Simulation summary

TASK run on CaBeAsH in P3m1, on the lattice of CaBePH finished: calculated Eg (direct) = 3.157 eV
PBE0 run on Ca4Cd2As2BiSb in Cm, on the lattice of Ca4Mg2As2BiSb finished: calculated Eg (direct) = 1.655 eV
HSE06 run on Ga7N3P3As in Imm2 finished: calculated Eg (direct) = 0.636 eV
HSE06 run on Cu2InGaSe4 in I-4 finished: calculated Eg (direct) = 2.531 eV
GGA-PBEsol run on Ta2O5 in Pmmn, +1% uniaxial strain along [100], other dimensions held finished: calculated Eg (direct) = 2.669 eV; vs measured: unstrained Ta2O5 (Amm2): band gap = 4.0 eV (powder, diffuse reflectance)
LDA run on C7H3F2N in P2_1/m, at 2 GPa finished: calculated Eg (direct) = 3.108 eV
r²SCAN run on SrHOCl in C2/m finished: calculated Eg (direct) = 5.513 eV
HSE06+D3 run on antimony oxybromide in P4/nmm, +4.5% biaxial strain in the (001) plane finished: calculated Eg (direct) = 2.426 eV, harmonic mean of the directional hole effective masses = 0.810 m0, E_strained − E_unstrained = 39.06 meV atom⁻¹, ⟨σ∥⟩ (tension positive) = 6.567 GPa
HSE06 run on RbYBiH in R3m, on the lattice of RbInBiH finished: calculated Eg (direct) = 2.118 eV
HSE06@PBE run on ZnGaAlS4 in I-4, +1.2% biaxial strain in the (001) plane finished: calculated Eg (direct) = 3.933 eV
HSE06 run on In3GaTeS3 in Pm, -1% biaxial strain in the (001) plane finished: calculated Eg (direct) = 1.920 eV
LDA (VWN) run on CsSrP in P4/nmm finished: calculated Eg (direct) = 1.096 eV